compound	space group	case	measured	theory	average volume per atom [A^3/atom]
SnO2	I-42d	-	SnO2 (P42/mnm): volume 11.91 Å³/atom (diffraction)	PET-MAD-S 1.6+D3(BJ) (machine-learned potential)	21
LaRuCo2Ga6	Cmcm	-	-	DFT (PBE)	18
CuAl$_2$	C2/m	-	CuAl2 (I4/mcm): volume 14.96 Å³/atom (diffraction)	EAM (force field)	14
AlIn$_2$Sb$_3$	I$\bar{4}$m2	-	-	DFT-LDA	32
Ni$_2$Fe	I4/mmm	-	-	AM05	11
Mn$_2$CuAuSb$_2$	Cm	+1% [001] uniaxial strain	-	MACE-MPA-0 (machine-learned potential)	21
Ga4SbN3	P-43m	-	-	DFT (PBEsol)	15
tetragonal MgH$_2$	-	at a pressure of 8 GPa	MgH2 (P42/mnm) at ambient pressure: volume 10.27 Å³/atom (diffraction)	CHGNet 0.3.0 (machine-learned potential)	9